DFT results

| crystal | symmetry | system | experiment | theory | remark | result |
|---|---|---|---|---|---|---|
| Cu2ZnSnSe3Te | Cm, monoclinic | +1.2% biaxial strain in the (001) plane | - | DFT (r2SCAN) | - | longest Zn bond length in the first coordination shell 2.647 Å; strain component in the direction normal to (001) -1.468 % |
| Na2CdSe2 | P3m1, trigonal | - | - | SOGGA | - | computed band gap 0.51 eV |
| zinc-blende GaP | F-43m | - | volume 20.24 Å³/atom (diffraction) | DFT (r2SCAN) | - | cell volume per atom 20.3 A^3/atom |
| Mo2RhCu | Pmmm | - | - | DFT (PBEsol) | - | enthalpy of formation 0.01 eV atom⁻¹ |
| Hg4Mg3Se2Te5 | R3m, rhombohedral | - | - | DFT (r2SCAN) | - | lowest optical phonon frequency at Γ (imaginary shown as negative) 13.73 cm-1 |
| Nb5Ga | P2/m | +0.75% uniaxial strain along [100] | - | r2SCAN+D3(BJ) | - | cell volume per atom 17.2 A^3/atom |
| AlPO4 (aluminium phosphate) | I-4, tetragonal | - | AlPO4 (phase not stated): optical gap 8.1 eV | TASK | - | computed band gap 8.99 eV |
| IrNiSi2 | Pmn2_1, orthorhombic | - | - | DFT (PBEsol) | - | cell volume per atom 13.1 A^3/atom |
| HfRuRhGa | F-43m, cubic | - | - | HSEsol | - | lowest optical phonon frequency at Γ (imaginary shown as negative) 182.8 cm-1 |
| chalcopyrite cadmium germanium phosphide | I-42d, tetragonal | - | - | DFT (LDA) | without LO-TO splitting | top zone-centre optical mode 384 cm-1 |
| Ag2InBS4 | I-4, tetragonal | +2% biaxial strain in the (001) plane | - | r2SCAN+D3(BJ) | - | cell volume per atom 20.1 A^3/atom |
| InAu2Sb | R-3m | - | - | DFT (r2SCAN) | - | lowest optical phonon frequency at Γ (imaginary shown as negative) 80.37 cm-1 |